{"compound": "Fe5Ni6Al", "space_group": "Immm", "system": "+1.5% uniaxial strain along [001]", "method": "PBEsol", "magnetic moment [μ_B/atom]": 1.30}
{"compound": "Cd₃HgS₂Se₂", "space_group": "R3m, No. 160", "system": "+1.6% biaxial strain in the (11-20) plane", "method": "HSE06", "volume per atom [Å³ per atom]": 27.8}
{"compound": "Fe-Pt-Cu-Ag compound Fe₂Pt₆CuAg", "space_group": "Cm, No. 8", "method": "PBEsol+DMFT", "highest long-lived on-site d-electron moment in the paramagnetic (PM) phase [μB]": 2.846, "largest instantaneous d-electron local moment [μB]": 2.995}
{"compound": "Al₄CO₄ (aluminum tetraoxycarbide)", "space_group": "Cmc2₁, No. 36", "method": "HSE06", "lattice parameter a [Å]": 5.733, "lattice parameter b [Å]": 8.551, "lattice constant c [Å]": 9.095, "density ρ [g/cm³]": 2.740, "average nearest-neighbor distance [Å]": 1.799, "shortest bond length from Al to its first coordination sphere [Å]": 1.749, "experimental value": "a = 5.76, b = 8.537, c = 9.121 Å (diffraction, on the paper's own axes)"}